First-principles data

formula  space group  case  theory  remark  result  measured
zirconium(IV) telluride  C2/m, No. 12  (110) surface, 10.7 Å film  HISS  doubtful  DOS within ~0.2 eV of EF 0.249 states/eV per atom  -
KNa2Au3P2  R-3m, No. 166  -  DFT (PBEsol)  -  elastic tensor component C44 17.03 GPa; maximum zone-centre vibrational frequency of the computational cell 358.5 cm-1; νH 0.323; longitudinal sound velocity vl (polycrystalline) 2.870 km s⁻¹; transverse elastic wave velocity in the polycrystal 1.467 km s⁻¹; elastic Debye temperature θD 172.9 K  -
ScPd5Zn4  P4/mmm, No. 123  (110) surface, 9.0 Å film  SOGGA  -  work function 4.42 eV  -
Sr2ScGaO5  Cm, No. 8  Al atom occupying a Ga lattice site, 1 in 4  mBEEF  -  calculated widest gap in the density of states around EF 3.724 eV; calculated electronic gap between occupied and empty levels 3.724 eV  -
BaAuIn2Ge  I4mm  -  r2SCAN+SOC  -  DOS within ~0.2 eV of EF 0.295 states/eV per atom  -
Nb3Ru  Immm, No. 71  (100) surface, 9.6 Å film  optPBE-vdW  -  DOS within ~0.2 eV of EF 1.035 states/eV per atom  -
La2Pd6P  R-3m, No. 166  -  HSE06 hybrid DFT  -  DOS within ~0.2 eV of EF 0.392 states/eV per atom  -
Cu8P  I4/mmm, No. 139  neutral Cu vacancy (next to 11 Cu and 1 P), 27-atom cell, P-rich  DFT (PBEsol)  -  E_form 1.09 eV  -
Hf2MoRu  P4/mmm, No. 123  Ni atom occupying a Ru lattice site, 1 in 8  r2SCAN meta-GGA  -  substitutional energy 0.80 eV  -
beta-RbCO2  -  (010) surface, 16.9 Å film  DFT-LDA  doubtful: it includes the strain energy of another functional's geometry  surface energy σ 1.51 J m-2  -
potassium bismuth disulfide  P-3m1, No. 164  (10-10) surface, 10.5 Å film  sX-LDA  -  calculated smallest direct gap 2.159 eV  bulk KBiS2 (alloy, Fm-3m): band gap = 1.23 eV (diffuse reflectance)
La5InSe4  I4/m, No. 87  (110) surface, 13.7 Å film  BEEF-vdW  doubtful: it includes the strain energy of another functional's geometry  surface energy σ 0.74 J m-2  -
Cd2HgTe3  -  (010) film, about 14 Å thick ({110} on the underlying cubic axes), with Se for the outermost Te  r2SCAN meta-GGA  -  EA 4.40 eV  -
Ba2SrAu6  P6/mmm  (10-10) surface, 14.3 Å film  DFT (PBEsol)  -  work function 3.28 eV  -
WRh2Co  -  (100) film, about 8 Å thick ({0001} on the underlying hexagonal axes), with Mo for the outermost Co  DFT (PBEsol)  -  work function 5.29 eV  -
Ti3MoNi2  P4/mmm, No. 123  -  DFT (PBEsol)  -  lowest Γ-point phonon frequency excluding acoustic modes (imaginary reported as negative) 86.78 cm-1  -